How well do first-principles methods describe ZnCr2S4 (I41/amd)?

Lattice constant a. Calculations give 7.097 Å with DFT (PBE). In the lab it is 7.061 Å (tetragonally distorted spinel, 9 K, synchrotron X-ray powder diffraction).

Lattice constant c. Calculations give 10.03 Å with DFT (PBE). Measurements give 9.971 Å (tetragonally distorted spinel, 9 K, synchrotron X-ray powder diffraction).